Simulation summary

Formula  Space group  Theory  Result  measured
tetragonal AuLa2O2  I4/mmm  r2SCAN+rVV10  calculated band gap 0.0 eV  -
MnP-type iron arsenide  Pnma  r2SCAN  volume 14 Å³ per atom  volume 13.81 Å³/atom (diffraction)
Sc5Sn4O8F7  C2/m  r2SCAN+rVV10  formation energy -3.2 eV per atom  -
orthorhombic Zn2GeO4 (zinc germanate)  Imma  r2SCAN  density 6.08 g/cm³; energy above competing phases 27 meV/atom; cohesive energy 4.32 eV/atom  Zn2GeO4 (hexagonal, R-3): density 4.82 g/cm³